First-principles data

* BaSrSi (space group F-43m): PET-OMAD-S (machine-learned potential) softest optical mode frequency at q = 0 (negative if unstable) 105.1 1/cm
* Zn₃Zr₄Ti (space group P4/mmm, tetragonal): PET-OMat-S (machine-learned potential) bulk modulus B0 96 GPa
* Sn₉C (space group R3m, rhombohedral): HISS calculated energy gap 0.00 eV
* SnAg₅ (space group R32, rhombohedral): MACE-MPA-0 (machine-learned potential) V/N 19.0 Å^3/atom
* Al₂Ga₅As₄Sb₃ (space group R3m, rhombohedral), -1% biaxial strain in the (10-10) plane: hybrid DFT (HSE06) calculated energy gap 0.28 eV
* HgCu₂SiSeS₃ (space group Cm, monoclinic): GAM E_f -0.25 eV atom⁻¹
* Cu2HgGeS2Te2 (space group Fmm2): PET-MAD-S 1.6 (machine-learned potential) arithmetic mean of the Voigt and Reuss shear moduli 20.20 GPa, aggregate Young's modulus Y (VRH) 54.19 GPa, Poisson's ratio (Voigt–Reuss–Hill average) 0.341, polycrystalline longitudinal sound velocity 3.683 km/s, shear sound speed (polycrystalline) 1.808 km/s, θD from the mean sound velocity 209.1 K
* MgCd2S3 (space group P-3m1): AM05 static dielectric constant κ 25.3
* AlPt₂Sc₃ (space group Immm, orthorhombic), -3% biaxial strain in the (001) plane: DFT (r2SCAN) softest optical mode frequency at q = 0 (negative if unstable) 64.26 1/cm
* TiBe₅ (space group P6/mmm, hexagonal), on the lattice of Be5Hf: DFT (r2SCAN) bulk resistivity at room temperature 30.0 μΩ·cm
* AlN (space group Fm-3m), -2.4% biaxial strain in the (001) plane: r2SCAN+D3(BJ)-ATM calculated lowest direct band-gap energy E_dir 6.855 eV; vs observed: AlN (F-43m): smallest direct gap = 5.93 eV (film, spectroscopic ellipsometry)
* HgTe (mercury telluride) (space group P4₂/mnm, tetragonal), +1.5% biaxial strain in the (001) plane: DFT (r2SCAN) (remark: without LO-TO splitting) ω_max(Γ) 132 1/cm; vs observed: HgTe (zinc blende, F-43m): highest zone-centre phonon = 116 cm⁻¹ (film, 1.5 K, resonant Raman scattering)
* K3VSe4 (space group I-43m): DFT (r2SCAN) directionally averaged hole effective mass (harmonic mean) 0.965 mₑ
* Ti₂SrKO₆ (space group P4/mmm, tetragonal): DFT (PBEsol) bulk resistivity at room temperature 54.9 μΩ·cm
* Ta₂InLuO₈ (space group Cm, monoclinic): DFT (PBEsol) E_f -2.80 eV atom⁻¹
* Li10N3Br (space group P-6m2): DSH calculated energy gap 3.16 eV
* PdZr₃ (space group Pm3̄n, cubic): hybrid DFT (HSE06) calculated energy gap 0.00 eV
* Al₂CoFe (space group Fm3̄m, cubic), at 5 GPa: PET-OMAD-S (machine-learned potential) V/N 11.0 Å^3/atom
* MgRuPtAl (space group F-43m): PET-OMat-S (machine-learned potential) softest optical mode frequency at q = 0 (negative if unstable) 159.7 1/cm
* CdSb₂S₄ (space group C2/m, monoclinic): r2SCAN+D3(BJ) V/N 24.5 Å^3/atom
* TiSi4C5 (space group I-4): PET-OMAD-S+D3(BJ) (machine-learned potential) elastic tensor component C44 135.4 GPa, Poisson's ratio (Voigt–Reuss–Hill average) 0.275, polycrystalline longitudinal sound velocity 10.13 km/s, shear sound speed (polycrystalline) 5.643 km/s, θD from the mean sound velocity 848.9 K
* RhAsSe (space group P213): DFT (PBEsol) (remark: without LO-TO splitting) ω_max(Γ) 277 1/cm
* Ba2AlAu (space group Amm2): DFT (PBEsol) softest optical mode frequency at q = 0 (negative if unstable) 28.65 1/cm, λe-ph 0.903, electron mean free path at 300 K 2.804 nm
* Zn₂CdSSe₂ (space group I4̄m2, tetragonal), on the lattice of MgZn2SSe2: PBEsol+D3(BJ) calculated energy gap 1.20 eV
* CdBaB₂O₅ (space group C2, monoclinic), on the lattice of BaMgB2O5: DFT (r2SCAN) average distance from each atom to its closest neighbor 1.598 angstrom, ⟨d⟩ from the Cd site to its 4 NNs 2.146 angstrom
* AlRuNb₄N₂ (space group P6̄m2, hexagonal): PET-MAD-S 1.6 (machine-learned potential) (remark: without LO-TO splitting) ω_max(Γ) 497 1/cm
* A15 PtNb₃ (space group Pm3̄n, cubic): SCAN+rVV10 DOS near EF (about ±0.4 eV) 1.017 states/eV per atom
* Ga₅AlP₄Bi₂ (space group Pmm2, orthorhombic), on the lattice of Ga5AlP4Sb2: hybrid DFT (HSE06) calculated energy gap 0.44 eV
* Mg₂SiO₄ (magnesium orthosilicate) (space group Cmc2₁, orthorhombic), -1.2% biaxial strain in the (001) plane: DFT (PBEsol) V/N 8.6 Å^3/atom; vs observed: unstrained Mg2SiO4 (Pnma): volume = 10.37 Å³/atom (298 K, diffraction)
* rock-salt scandium nitride (space group Fm3̄m, cubic): TPSS V/N 11.5 Å^3/atom; vs observed: volume = 10.94 Å³/atom (diffraction)
* Al₂Ti₆O (space group P3̄m1, trigonal), on the lattice of Ti6In2O: hybrid DFT (HSE06) (remark: without LO-TO splitting) ω_max(Γ) 408 1/cm
* Sc₃C₂ (space group R3̄c, rhombohedral): HISS (remark: doubtful: it includes the strain energy of another functional's geometry) structural energy difference relative to the P3̄m1 form 80.65 meV per atom